| Formula | Symmetry | Functional | Remark | Magnetization M [μ_B/atom] | experimental value |
|---|---|---|---|---|---|
| IrSi2 | P4/mmm, no. 123 | r2SCAN+rVV10 | - | 0.15 | - |
| Sc2Hf5N8 | Immm, no. 71 | DFT (r2SCAN) | - | 0.00 | - |
| CuBeSi3As5 | P1 | DFT (r2SCAN) | - | 0.00 | - |
| KV4O10F | Cmc21, no. 36 | DFT (r2SCAN) | - | 0.00 | - |
| HgBe3Te4 | I-42m | HSEsol | - | 0.00 | - |
| Li2Bi2O5 | C2/m, no. 12 | DFT (r2SCAN) | - | 0.00 | - |
| CuAu-type copper indium telluride | - | DFT (r2SCAN) | - | 0.00 | - |
| zinc pyrophosphate | P1, no. 1 | hybrid DFT (HSE06) | - | 0.00 | - |
| Ir2Al3 | I4/mmm, no. 139 | DFT (r2SCAN) | the magnetic order is undecided | 0.00 | - |
| Mn3Si | Fm-3m | DFT (r2SCAN) | - | 0.25 | - |
| BaFeO3 | P63/mmc | DFT (r2SCAN) | - | 0.00 | BaFeO3 (cubic perovskite, Pm-3m): saturation moment per atom 0.7 μB (powder, in a saturating field, magnetisation) |
| Ag3PbGe2Si2P6 | Fmm2, no. 42 | DFT (r2SCAN) | - | 0.00 | - |
| lanthanum niobate | C2/c, no. 15 | DFT (r2SCAN) | - | 0.00 | - |
| Tl3MoNF5 | P1, no. 1 | r2SCANh | the magnetic order is undecided | 0.10 | - |
| Pb2CdS3 | P-3m1, no. 164 | DFT (r2SCAN) | - | 0.00 | - |
| Zn2Sn2Sb3P | C2, no. 5 | r2SCAN+rVV10 | - | 0.00 | - |